1T-HfSe2 (P-3m1), +3.38% shear strain between [11-20] and [1-100] by evGW@r2SCAN -> calculated electronic band gap 1.39 eV [measured: unstrained HfSe2 (P-3m1): band gap = 1.1 eV]
rhombohedral W₂PtAl₃ (R3̄m, rhombohedral), at the lattice parameters of Ta₂PtAl₃ by HSEsol+SOC -> calculated electronic band gap 0.00 eV
Cd2AuGaSe4 (I-42m), on the lattice of Mg2AuGaSe4 by HSE06 -> calculated electronic band gap 0.93 eV
trigonal Zr₂HfS₂Se₄ (P3m1, trigonal) by r2SCAN -> calculated electronic band gap 0.62 eV
hexagonal Zr₆ZnSb₂ (P6̄2m, hexagonal), pressure: 2 GPa by vdW-DF2 -> calculated electronic band gap 0.00 eV
orthorhombic CuSbS₂ (Pnma, orthorhombic), pressure: 3 GPa by M08-HX -> calculated electronic band gap 4.44 eV [measured: CuSbS2 (Pnma): optical gap = 1.5 eV (surface oxidised to antimony oxide, optical measurements)]
monoclinic PbN₃Br (P2₁/m, monoclinic) by HSE06 -> calculated electronic band gap 3.90 eV
rhombohedral LiSc₂BiO₆ (R3, rhombohedral), ordered R3 structure with 75% unlike-atom pairs by r2SCAN+D3(BJ) -> calculated electronic band gap 2.75 eV
MgSe2 (C2/c) by HSE06 (remark: doubtful) -> calculated electronic band gap 0.68 eV
rhombohedral Hf₄TiC₅ (R3̄m, rhombohedral) by vdW-DF3-opt1 -> calculated electronic band gap 0.00 eV
triclinic C₆H₄F₈N₂O₆ (P1̄, triclinic), ε_biax = +1.6% in the (100) plane by AK13 -> calculated electronic band gap 4.67 eV
In3Al2P5 (C2/m) by WC -> calculated electronic band gap 0.00 eV [measured: In3Al2P5 (alloy, P63mc): band gap = 2.23 eV (nanostructure, 300 K, photoluminescence)]
spinel Ni₃Se₄, +1.5% biaxial strain parallel to (001), zero out-of-plane strain by HSE06 -> calculated electronic band gap 0.00 eV [measured: unstrained Ni3Se4 (C2/m): band gap = 0 eV (metallic, no gap)]
tetragonal P₃Cl₁₄Br (I4/m, tetragonal) by r2SCAN0 -> calculated electronic band gap 3.74 eV
Nb2CoSb (P21/m) by PBEsol -> calculated electronic band gap 0.00 eV
rhombohedral BaNiF₆ (R3̄m, rhombohedral), +4.5% biaxial strain parallel to (0001), zero out-of-plane strain by HSE06 -> calculated electronic band gap 4.05 eV